DFT results

When W3MoSe6Te2 (space group Pmm2) (+2% uniaxial strain along [001]) is calculated with PBE+D3(BJ), the unit cell dimension a is 3.326 Å, the lattice constant b is 13.04 Å, the c-axis lattice parameter is 5.884 Å, the density is 8.960 g/cc, the avg. NN distance rNN is 2.570 Å and the min. W–1NN distance is 2.540 Å. We ran r2SCAN meta-GGA on the lanthanum cobalt boride LaCo2B2 (space group No. 139) (biaxially strained by -0.8% in the (001) plane) and found that its unit cell dimension a is 3.554 Å, its c-axis lattice parameter is 10.33 Å, its density is 7.088 g/cc, its avg. NN distance rNN is 2.185 Å, its min. La–1NN distance is 3.055 Å and its longest La bond length in the first coordination shell is 3.554 Å. In experiments on unstrained LaCo2B2 (I4/mmm), a = 3.616, c = 10.215 Å (powder, X-ray diffraction). When the gadolinium ruthenium iron germanide GdRu2Fe2Ge2 (space group No. 58) is calculated with PBE+U, the unit cell dimension a is 7.310 Å, the lattice constant b is 7.623 Å and the c-axis lattice parameter is 3.918 Å. We ran PBE+U on the lithium manganese gallium fluoride LiMnGaF6 (space group No. 150) and found that its unit cell dimension a is 8.787 Å and its c-axis lattice parameter is 4.810 Å. Experimentally, LiMnGaF6 (P321) has a = 8.638, c = 4.738 Å (crystal structure determination). We ran DFT (PBEsol) on Mo6C5 (space group C2/m) (+1% uniaxial strain along [100]) and found that its unit cell dimension a is 5.358 Å, its lattice constant b is 9.202 Å, its c-axis lattice parameter is 5.257 Å, its density is 8.653 g/cc, its avg. NN distance rNN is 2.069 Å and its min. C–1NN distance is 1.997 Å. We ran DFT (PBEsol) on aluminium antimonide (space group No. 205) and found that its unit cell dimension a is 7.518 Å, its density is 4.650 g/cc and its avg. NN distance rNN is 2.651 Å. When AlSb (cubic, F-43m) is measured, the density is 4.26 g/cm³ (298 K). When cesium manganese triiodide (space group No. 194) is calculated with DFT (PBE), the unit cell dimension a is 8.379 Å, the c-axis lattice parameter is 6.971 Å, the density is 4.455 g/cc and the avg. NN distance rNN is 3.165 Å. When it is measured, a = 8.19, c = 6.958 Å (diffraction). We ran DFT (PBEsol) on the Mn-Fe-Co-Ni compound MnFeCo2Ni4 (space group No. 12) and found that its unit cell dimension a is 8.540 Å, its lattice constant b is 4.923 Å, its c-axis lattice parameter is 4.952 Å, its density is 9.061 g/cc, its avg. NN distance rNN is 2.462 Å and its conventional unit cell angle β is 125.3 degrees. When NiAs-type molybdenum mononitride (space group No. 194) (biaxially strained by +3% in the (0001) plane) is calculated with DFT (PBE), the unit cell dimension a is 2.944 Å, the c-axis lattice parameter is 5.599 Å, the density is 8.689 g/cc, the avg. NN distance rNN is 2.202 Å, the min. Mo–1NN distance is 2.202 Å and the longest Mo bond length in the first coordination shell is 2.202 Å. Experimentally, unstrained MoN (hexagonal) has a density of 9.18 g/cm³ (theoretical (full) density). When VMoN2 (space group P3m1) (-1.5% biaxial strain in the (0001) plane) is calculated with DFT (PBEsol), the unit cell dimension a is 2.740 Å, the c-axis lattice parameter is 10.99 Å, the density is 8.128 g/cc, the avg. NN distance rNN is 2.075 Å, the min. V–1NN distance is 2.040 Å and the longest V bond length in the first coordination shell is 2.070 Å. When the barium magnesium phosphide BaMg2P2 (space group No. 164) (biaxially strained by +2.25% in the (0001) plane) is calculated with DFT (PBEsol), the unit cell dimension a is 4.439 Å, the c-axis lattice parameter is 7.402 Å, the density is 3.258 g/cc, the avg. NN distance rNN is 2.742 Å, the min. Ba–1NN distance is 3.260 Å and the longest Ba bond length in the first coordination shell is 3.260 Å. In experiments on unstrained BaMg2P2 (P-3m1), a = 4.367 Å (powder, Guinier X-ray diffraction). When Ge3Br2I4 (space group P-3m1) is calculated with rev-vdW-DF2, the unit cell dimension a is 4.170 Å, the c-axis lattice parameter is 20.17 Å, the density is 4.840 g/cc, the avg. NN distance rNN is 2.958 Å, the min. Ge–1NN distance is 2.864 Å and the longest Ge bond length in the first coordination shell is 3.006 Å. When InY2AlN4 (space group P3m1) (+1% biaxial strain in the (0001) plane) is calculated with DFT (PBEsol), the unit cell dimension a is 3.633 Å, the c-axis lattice parameter is 10.83 Å, the density is 5.041 g/cc, the avg. NN distance rNN is 2.089 Å, the min. In–1NN distance is 2.172 Å and the longest In bond length in the first coordination shell is 2.183 Å. We ran PBE+D3(BJ) on Sn2S3Se (space group P3m1) (+1% biaxial strain in the (0001) plane) and found that its unit cell dimension a is 3.746 Å, its c-axis lattice parameter is 23.31 Å, its density is 4.838 g/cc, its avg. NN distance rNN is 2.629 Å, its min. S–1NN distance is 2.603 Å and its longest S bond length in the first coordination shell is 2.608 Å. When ordered CdS0.5Se0.5 (space group No. 156) is calculated with DFT (PBEsol), the unit cell dimension a is 4.217 Å, the c-axis lattice parameter is 13.76 Å, the density is 5.264 g/cc and the avg. NN distance rNN is 2.564 Å. We ran r2SCAN meta-GGA on MoP (space group P-6m2) and found that its unit cell dimension a is 3.237 Å, its c-axis lattice parameter is 3.181 Å, its density is 7.304 g/cc and its avg. NN distance rNN is 2.454 Å. As measured, it has a = 3.23, c = 3.2 Å (WC type) and a density of 7.34 g/cm³. We ran DFT (PBEsol) on Co2NiSi6 (space group P-3m1) and found that its unit cell dimension a is 3.759 Å, its c-axis lattice parameter is 9.266 Å, its density is 5.054 g/cc, its avg. NN distance rNN is 2.285 Å, its min. Ni–1NN distance is 2.318 Å and its longest Ni bond length in the first coordination shell is 2.359 Å. When I2 S1 Si1 (space group No. 12) (under uniaxial strain of +3% in the [010] direction) is calculated with rVV10, the unit cell dimension a is 14.78 Å, the lattice constant b is 3.751 Å, the c-axis lattice parameter is 10.87 Å, the density is 4.010 g/cc, the avg. NN distance rNN is 2.442 Å and the min. S–1NN distance is 2.073 Å. When the Pt-Ag-Zn compound Pt2AgZn (space group No. 47) (biaxially strained by +1% in the (100) plane) is calculated with DFT (PBEsol), the unit cell dimension a is 2.798 Å, the lattice constant b is 3.705 Å, the c-axis lattice parameter is 5.815 Å, the density is 15.52 g/cc, the avg. NN distance rNN is 2.717 Å and the min. Pt–1NN distance is 2.693 Å. When As6 Ga7 Sb1 (space group No. 119) (biaxially strained by -1.6% in the (001) plane) is calculated with DFT (PBEsol), the unit cell dimension a is 3.991 Å, the c-axis lattice parameter is 40.53 Å, the density is 5.448 g/cc, the avg. NN distance rNN is 2.457 Å, the min. Sb–1NN distance is 2.577 Å and the longest Sb bond length in the first coordination shell is 2.577 Å. We ran DFT (PBEsol) on the Ta-Mo-Co compound TaMoCo2 (space group No. 65) and found that its unit cell dimension a is 5.348 Å, its lattice constant b is 7.248 Å, its c-axis lattice parameter is 2.693 Å, its density is 12.56 g/cc, its avg. NN distance rNN is 2.624 Å and its min. Ta–1NN distance is 2.624 Å. We ran r2SCAN meta-GGA on rock-salt tin antimonide and found that its unit cell dimension a is 6.141 Å, its density is 6.897 g/cc, its avg. NN distance rNN is 3.070 Å, its min. Sb–1NN distance is 3.070 Å and its longest Sb bond length in the first coordination shell is 3.070 Å. In experiments on SnSb (Fm-3m), a = 6.13 Å (NaCl type) and the density is 6.94 g/cm³ (B1). When cubic strontium difluoride (at p = 4 GPa) is calculated with DFT (PBE), the unit cell dimension a is 5.751 Å, the density is 4.386 g/cc, the avg. NN distance rNN is 2.490 Å, the min. F–1NN distance is 2.490 Å, the longest F bond length in the first coordination shell is 2.490 Å and the ΔV/V0 is -5.317 %. In the lab, SrF2 (Fm-3m) at ambient pressure shows a = 5.78 Å and a density of 4.24 g/cm³ (theoretical full density). We ran DFT (PBE) on ordered GaP0.2As0.8 (space group No. 160) and found that its unit cell dimension a is 4.030 Å, its c-axis lattice parameter is 49.34 Å, its density is 4.876 g/cc, its avg. NN distance rNN is 2.454 Å, its min. P–1NN distance is 2.389 Å and its longest P bond length in the first coordination shell is 2.443 Å. We ran PBE+D3(BJ) on Mo2Re2S7Se (space group P3m1) (+1.5% biaxial strain in the (0001) plane) and found that its unit cell dimension a is 3.193 Å, its c-axis lattice parameter is 23.97 Å, its density is 6.809 g/cc, its avg. NN distance rNN is 2.410 Å, its min. Se–1NN distance is 2.576 Å and its longest Se bond length in the first coordination shell is 2.576 Å. When the lithium lanthanum titanium oxide LiLaTi2O6 (space group No. 121) (at p = 1.5 GPa) is calculated with DFT (PBE), the unit cell dimension a is 5.409 Å, the c-axis lattice parameter is 7.797 Å, the density is 4.915 g/cc, the avg. NN distance rNN is 2.053 Å, the min. Li–1NN distance is 2.402 Å and the longest Li bond length in the first coordination shell is 2.705 Å. When LaScAl2O6 (space group Imm2) (+0.5% uniaxial strain along [001]) is calculated with r2SCAN meta-GGA, the unit cell dimension a is 5.296 Å, the lattice constant b is 7.401 Å, the c-axis lattice parameter is 5.253 Å, the density is 5.385 g/cc, the avg. NN distance rNN is 1.962 Å and the min. Al–1NN distance is 1.870 Å. We ran DFT-LDA on the platinum palladium nickel silicide PtPdNi2Si4 (space group No. 6) (biaxially strained by +2% in the (010) plane) and found that its unit cell dimension a is 5.390 Å, its lattice constant b is 3.336 Å, its c-axis lattice parameter is 5.895 Å, its density is 8.322 g/cc, its avg. NN distance rNN is 2.320 Å and its min. Pd–1NN distance is 2.420 Å. We ran DFT (PBE) on the Hf-Pd compound HfPd2 (space group No. 139) and found that its unit cell dimension a is 3.428 Å, its c-axis lattice parameter is 8.770 Å, its density is 12.61 g/cc, its avg. NN distance rNN is 2.805 Å, its min. Pd–1NN distance is 2.805 Å and its longest Pd bond length in the first coordination shell is 2.973 Å. In experiments on HfPd2 (I4/mmm), a = 3.4 Å (MoSi2 type). We ran DFT (PBEsol) on lanthanum orthotantalate (space group No. 115) (at p = 4.5 GPa) and found that its unit cell dimension a is 3.581 Å, its c-axis lattice parameter is 5.615 Å, its density is 8.852 g/cc and its avg. NN distance rNN is 2.152 Å. We ran DFT (PBE) on the indium gallium tin oxide InGaSnO5 (space group No. 10) and found that its unit cell dimension a is 11.06 Å, its lattice constant b is 3.259 Å, its c-axis lattice parameter is 12.03 Å, its density is 5.947 g/cc, its avg. NN distance rNN is 1.977 Å and its conventional unit cell angle β is 99.27 degrees. We ran DFT (PBEsol) on Ag3Cu2NiSn2 (space group Pmm2) (-1.5% biaxial strain in the (010) plane) and found that its unit cell dimension a is 4.402 Å, its lattice constant b is 5.751 Å, its c-axis lattice parameter is 4.943 Å, its density is 9.909 g/cc, its avg. NN distance rNN is 2.688 Å and its min. Ni–1NN distance is 2.628 Å.